DFT results

Task: estimate the r2SCAN result for KLuTe₂ (space group P6₃/mmc).
Answer: formation enthalpy -1.58 eV/atom

Q: What does WC give for BaFeO₆Sc₂ (space group R3̄)?
A: The DOS within ~0.2 eV of EF is 0.539 states/eV per atom, the spin polarisation near the Fermi level is -100 % and the max. atomic spin moment ms is 1.620 μB.

Q: What does r2SCAN give for Al3NP2 (space group P3m1) (on the lattice of Ga3NP2)?
A: The modulus of rigidity (Hill average) is 51.82 GPa, the VRH-averaged elastic modulus E is 132.4 GPa, the elastic stiffness c11 is 159.7 GPa, the elastic stiffness c12 is 68.36 GPa and the elastic stiffness c13 is 52.04 GPa.

Task: estimate the r2SCAN result for AgAlY (space group P6̄m2).
Answer: DOS within ~0.2 eV of EF 0.425 states/eV per atom, modulus of rigidity (Hill average) 45.20 GPa, VRH-averaged elastic modulus E 113.8 GPa, relative energy vs. the Imm2 polymorph 20.28 meV per atom, Poisson's ratio νH in the Hill approximation 0.259 and polycrystalline longitudinal sound velocity 4.924 km/s

Task: estimate the BEEF-vdW result for Pd5InSb (space group P4/mmm).
Answer: formation enthalpy -0.46 eV/atom

Q: What does r2SCAN give for CrPd₅Te (space group P4/mmm)?
A: The DOS within ~0.4 eV of EF is 0.703 states/eV per atom and the max. atomic spin moment ms is 3.711 μB.

When InAs (F-43m) is measured, the volume is 27.79 Å³/atom (diffraction).
Task: estimate the MACE-MPA-0 (machine-learned potential) result for wurtzite indium arsenide.
Answer: volume 29.7 Å³/atom

Q: What does BLYP give for La2YCu3O6 (space group C2/m) (remark: doubtful: it includes the strain energy of another functional's geometry)?
A: The formation enthalpy is -2.52 eV/atom.

Task: estimate the PBEsol result for AsKNaRb (space group P6₃mc) (remark: without LO-TO splitting).
Answer: ω_max(Γ) 157 1/cm

Q: What does PBEsol give for K₃MoSe₄ (space group I4̄3m)?
A: The formation enthalpy is -0.82 eV/atom.

Task: estimate the r²SCAN+D3(BJ) result for As₂Te (space group P3̄m1) (ε_[11̄00] = -0.75%, uniaxial).
Answer: mean ε_trans 0.332 %

Q: What does HSE06 give for Cr₂MoN₄V (space group P6̄m2) (ε_biax = -2.25% in the (0001) plane)?
A: The DOS within ~0.2 eV of EF is 0.316 states/eV per atom, the E_strain is 22.50 meV per atom and the direction-averaged in-plane stress σip (positive for tension) is -19.11 GPa.

Q: What does PET-MAD-S 1.6 (machine-learned potential) give for PbBi2S4 (space group Cmcm) (remark: without LO-TO splitting)?
A: The ω_max(Γ) is 260 1/cm.

Q: What does LDA give for GaHf₄In (space group Cmmm)?
A: The theoretical band gap is 0.00 eV.

Task: estimate the SCAN+rVV10 result for C₅CrHfTi₃ (space group R3m) (-2.25% equibiaxial strain in (0001), other strain components zero).
Answer: DOS within ~0.2 eV of EF 0.253 states/eV per atom, E_strain 22.84 meV per atom and direction-averaged in-plane stress σip (positive for tension) -16.52 GPa

Q: What does r2SCAN give for MgPbSnTe₃ (space group P3m1) (ε_[0001] = -1.5%, uniaxial)?
A: The volume is 31.1 Å³/atom.

Q: What does PBEsol give for CaO₆Ru₂Sr (space group C2/m) (remark: without LO-TO splitting)?
A: The ω_max(Γ) is 656 1/cm.

Task: estimate the HSE06 result for Cu₂O₅Sr₂ (space group Pbam) (ε_[001] = -2%, uniaxial).
Answer: E_strain 3.260 meV per atom and uniaxial stress σ (positive in tension) -4.289 GPa

Task: estimate the r2SCAN result for yttrium ruthenate pyrochlore (ε_biax = -1% in the (001) plane) (remark: doubtful: the average over energy may be far from the value at the Fermi level itself, and can even change the other way).
Answer: DOS within ~0.4 eV of EF 0.240 states/eV per atom

When unstrained CuDyOSe (P4/nmm) is measured, a = 3.885, c = 8.701 Å (powder X-ray diffraction).
Task: estimate the PBEsol result for CuDyOSe (space group P4/nmm) (ε_biax = -0.75% in the (100) plane).
Answer: cell parameter along the c axis 8.510 angstrom, density 8.471 g cm⁻³, mean distance to the closest neighbouring atom 2.346 angstrom, d_min(O–first shell) 2.225 angstrom, longest O bond length in the first coordination shell 2.230 angstrom and strain along the (100) plane normal 0.143 %

Task: estimate the r²SCAN+D3(BJ) result for NbSn₂Te₆ (space group C2/m).
Answer: average nearest-neighbor distance at the 3-coordinate Te site 2.916 angstrom

Q: What does WC give for CoMn (space group Pm3̄m) (remark: doubtful: it includes the strain energy of another functional's geometry)?
A: The formation enthalpy is -0.02 eV/atom.

Q: What does PBEsol give for Nb2InC MAX phase (space group P63/mmc)?
A: The volume is 15.5 Å³/atom.

Task: estimate the HSE06 result for BaP₂Ti (space group R3̄m).
Answer: DOS within ~0.2 eV of EF 0.140 states/eV per atom